Calculated properties

Crystal; Space group; System; experimental value; Functional; Remark; Highest-frequency Γ mode without LO–TO splitting [1/cm]
LuPtBi; No. 131; -; -; SevenNet-0 (machine-learned potential); without LO-TO splitting; 134
La2O2S; P-3m1; on the lattice of Ho2O2S; -; MACE-MPA-0 (machine-learned potential); without LO-TO splitting; 452
Sr3PbF8; No. 65; -; -; PET-MAD-S 1.6 (machine-learned potential); without LO-TO splitting; 342
zincblende ZnS; -; (110) in-plane biaxial strain of +1.5%; unstrained ZnS (F-43m): highest zone-centre phonon 277 cm⁻¹ (Raman scattering at room temperature); GGA-PBEsol; without LO-TO splitting; 273
AlCu2GaO4; No. 164; -; -; MACE-MPA-0 (machine-learned potential); without LO-TO splitting; 724
δ-WN; -; -; -; AM05; without LO-TO splitting; 491
BaCaSi4; No. 164; -; -; PET-OMat-S (machine-learned potential); without LO-TO splitting; 414
Sr7CaSn8O24; Pm-3m; -; -; MACE-MPA-0 (machine-learned potential); without LO-TO splitting; 781
AgInSn2; No. 164; -; -; PET-OMat-S (machine-learned potential); without LO-TO splitting; 155
FeCo2Ni; P-6m2; -; -; EAM (force field); without LO-TO splitting; 308
TiGe; No. 216; -; -; MACE-MPA-0 (machine-learned potential); without LO-TO splitting; 227
alpha-NaH2N; No. 70; +3% uniaxial strain parallel to [001]; unstrained NaH2N (Fddd): highest zone-centre phonon 3258 cm⁻¹ (powder, 295 K, Raman spectroscopy); GGA-PBEsol; without LO-TO splitting; 3353
α-Ga2O3; R-3c; +2% biaxial strain in the (0001) plane, other dimensions held; Ga2O3 (corundum, R-3c): highest zone-centre phonon 686.7 cm⁻¹ (film, Raman scattering); GGA-PBEsol; without LO-TO splitting; 628
W2TiGeSi5; I4mm; -; -; PET-MAD-S 1.6 (machine-learned potential); without LO-TO splitting; 423
Au2In3Sb; No. 160; -; -; PET-OMat-S (machine-learned potential); without LO-TO splitting; 116
Cd4SSeTe2; No. 6; at 2 GPa; -; Stillinger-Weber (force field); without LO-TO splitting; 350
AlGa2P3; No. 119; (001) in-plane biaxial strain of +2%; -; GGA-PBEsol; without LO-TO splitting; 429
SnGeSi6; No. 160; (0001) in-plane biaxial strain of +3.6%; -; GGA-PBE; without LO-TO splitting; 452
PbZnSeTe; No. 160; -; -; PET-MAD-S 1.6 (machine-learned potential); without LO-TO splitting; 186
WSe2; -; ultrathin sheet; -; GFN1-xTB (tight binding); without LO-TO splitting; 310
In2GaAlO6; No. 187; (0001) in-plane biaxial strain of -0.5%; -; GGA-PBE; without LO-TO splitting; 691
ZrS2; -; ultrathin sheet, +0.75% equibiaxial in-plane strain; -; SevenNet-l3i5 (machine-learned potential); without LO-TO splitting; 349
SnSiO4; No. 82; -; -; GGA-PBE; without LO-TO splitting; 920
CaPbTi2O6; No. 25; -; -; SevenNet-0 (machine-learned potential); "doubtful: it relaxed to a cell whose proportions differ from the given one's by over 8%; without LO-TO splitting"; 769